Simulation summary

cubic MgGeFe4O8 [No. 216], FM spin arrangement | r²SCAN | net spin moment 1.29 μB per atom
hexagonal LiAg3 [No. 194], biaxial ε_∥ = +2%, (0001) plane | PBE+D3(BJ)-ATM | volume 16.6 Å³/atom
cubic In4SbAs3 [No. 215] | r2SCAN+D3(BJ)-ATM | H_V (empirical estimate) 3.900 GPa | polycrystalline P-wave velocity 3.984 km/s | v_t (polycrystal) 2.144 km/s | Debye temperature from elastic constants 229.9 K
NaMnO2 [P-1] | GGA-PBEsol | volume 10.7 Å³/atom [expt.: NaMnO2 (C2/m): volume = 10.70 Å³/atom (diffraction)]
tetragonal YCrCo8Si4 [No. 140] | GGA-PBE | calculated E_g sampled on the k-grid (possibly larger than the full-zone gap, set to 0 when less than 0.1 eV) 0.00 eV
monoclinic ZrTa2N3 [No. 12], P = 2.5 GPa | GGA-PBE | unit-cell parameter a 13.75 Å | b lattice parameter 3.160 Å | c 6.299 Å | crystal density 12.35 g cm⁻³ | average nearest-neighbor distance 2.198 Å | shortest center-to-vertex distance in the Zr coordination polyhedron 2.250 Å
GeSb2Te4 [R3m] | DFT-LDA | volume 30.1 Å³/atom
HfTiN2 [P4/mmm], on the lattice of HfZrN2 | GGA-PBEsol | compression modulus 183 GPa
Ni2GeSi [Pmn21] | GGA-PBE | maximum distance from Si to its first-shell neighbors 2.438 Å
orthorhombic Fe2Ir3PdNi2 [No. 25] | WC (remark: not the ground state) | net spin moment 0.93 μB per atom
VWN2 [P-3m1] | PET-OMat-S (machine-learned potential) | shear modulus (VRH average) 232.5 GPa | polycrystalline Young's modulus (Hill) 571.0 GPa | C11 571.8 GPa | C12 203.9 GPa | C13 210.0 GPa | C33 787.6 GPa
NbTi3O8 [C2/m], +2.4% biaxial strain in the (100) plane | GFN1-xTB (tight binding) | volume 9.7 Å³/atom